compound & symmetry & system & theory & remark & result & experiment \\
\hline
ZnLa2N2 & I4/mmm & - & PET-MAD-S 1.6 (machine-learned potential) & without LO-TO splitting & highest phonon wavenumber at q = 0 (without LO–TO splitting) 488 1/cm & - \\
ZrSe3 & P21/m & +3% biaxial strain in the (001) plane, other dimensions held & SCAN+rVV10 & - & elastic strain energy 15.54 meV per atom; average in-plane stress (tensile positive) 3.416 GPa & - \\
Pd4Se & P-42_1c & biaxial ε_∥ = -3%, (001) plane & HSE06 & without LO-TO splitting & highest phonon wavenumber at q = 0 (without LO–TO splitting) 243 1/cm & - \\
1T-PdS2 & P-3m1 & on the lattice of PdSe2 & BEEF-vdW & without LO-TO splitting & highest phonon wavenumber at q = 0 (without LO–TO splitting) 287 1/cm & PdS2 (Pbca): highest zone-centre phonon = 482 cm⁻¹ (film, 10 nm, polarized Raman) \\
Ca4As2HI & R-3m & - & PBEsol & without LO-TO splitting & highest phonon wavenumber at q = 0 (without LO–TO splitting) 664 1/cm & - \\
half-Heusler LiMgBi & - & - & PET-OMAD-S (machine-learned potential) & - & volume per atom 26 A^3/atom & - \\
ScRuNiZn & Pmmm & - & LDA & - & DOS within ~0.2 eV of E_F 0.485 states/eV per atom; mean carrier speed at the Fermi energy 4.199 10⁵ m/s & - \\
wurtzite cadmium selenide & P6_3mc & biaxial ε_∥ = +2%, (10-10) plane & Stillinger-Weber (force field) & - & elastic strain energy 7.247 meV per atom; average in-plane stress (tensile positive) 2.041 GPa & - \\
ordered Ca0.5Sr0.5SbAs & Pm & at the lattice parameters of BaSrSb2As2 & LDA+U & doubtful & DOS within ~0.2 eV of E_F 0.276 states/eV per atom & - \\
TiNbMoCu & F-43m & +0.5% biaxial strain in the (001) plane & PBEsol & - & volume per atom 15 A^3/atom & - \\
ScZn3 & Pm-3m & - & MACE-MPA-0 (machine-learned potential) & - & volume per atom 17 A^3/atom & - \\
CsRbNa2Ti2O6 & Amm2 & +3.6% uniaxial strain along [100], other dimensions held & PBE0-1/3 & - & computed energy band gap 6.8 eV & - \\